Na$_{4}$Ho$_{3}$BiO$_{8}$ [R$\bar{3}$m]
functional: DFT-r2SCAN
mean atomic volume: 14 Å³/atom

Sr$_{2}$CaPt$_{2}$ [P4/mbm]
functional: DFT-r2SCAN
mean atomic volume: 27 Å³/atom

Tl3CeU2Se6 [C2/m]
functional: r2SCAN+rVV10
mean atomic volume: 30 Å³/atom

Sc$_{2}$MoGe$_{2}$ [P4/mbm]
functional: DFT-r2SCAN
mean atomic volume: 18 Å³/atom

Ba$_{2}$PdGa$_{10}$ [I4/mmm]
functional: DFT-r2SCAN
mean atomic volume: 21 Å³/atom

Sr$_{3}$Cr(BO$_{3}$)$_{3}$ [R$\bar{3}$]
functional: r2SCAN+U
mean atomic volume: 12 Å³/atom

ScTi$_{5}$Sn$_{3}$ [P6$_{3}$/mcm]
functional: DFT-r2SCAN
mean atomic volume: 19 Å³/atom

Cs$_{4}$SnO$_{4}$ [P2$_{1}$/c]
functional: r2SCAN+rVV10
mean atomic volume: 25 Å³/atom
expt.: volume = 25.88 Å³/atom (diffraction)

HfTa$_{2}$Ru [Immm]
functional: DFT-r2SCAN
mean atomic volume: 18 Å³/atom

ScNpMoO$_{6}$ [P4$_{2}$nm]
functional: r2SCAN+U
mean atomic volume: 13 Å³/atom

Li$_{2}$Tl$_{3}$NpS$_{6}$ [C2/m]
functional: DFT-r2SCAN
mean atomic volume: 23 Å³/atom

Y2ScAgN [P4/mmm]
functional: DFT-r2SCAN
mean atomic volume: 20 Å³/atom

Ra$_{2}$Y(BO$_{3}$)$_{2}$Cl [P2$_{1}$/m]
functional: DFT-r2SCAN
mean atomic volume: 17 Å³/atom

WMnFe [R-3m]
functional: DFT-r2SCAN
mean atomic volume: 13 Å³/atom

LuOsPO [P4/nmm]
functional: DFT-r2SCAN
mean atomic volume: 15 Å³/atom

NbVAl$_{2}$ [P4/mmm]
functional: DFT-r2SCAN
mean atomic volume: 16 Å³/atom

Hf$_{3}$AlB$_{4}$ [Pmmm]
functional: DFT-r2SCAN
mean atomic volume: 12 Å³/atom

ScIrPtAl [F$\bar{4}$3m]
functional: DFT-r2SCAN
mean atomic volume: 15 Å³/atom

Na3Sc2PuTe6 [C2/m]
functional: r2SCAN+rVV10
mean atomic volume: 30 Å³/atom

Mg$_{3}$PtAg$_{2}$ [P$\bar{3}$m1]
functional: DFT-r2SCAN
mean atomic volume: 17 Å³/atom

NbW$_{2}$ [I4/mmm]
functional: DFT-r2SCAN
mean atomic volume: 17 Å³/atom

Zn(HSeO$_{3}$)$_{2}$·4H$_{2}$O [C2/c]
functional: r2SCAN+rVV10
mean atomic volume: 10 Å³/atom

C$_{16}$H$_{12}$FNO$_{2}$S [P$\bar{1}$]
functional: r2SCAN+rVV10
mean atomic volume: 10 Å³/atom

ZrGaAl$_{6}$ [Cmmm]
functional: DFT-r2SCAN
mean atomic volume: 17 Å³/atom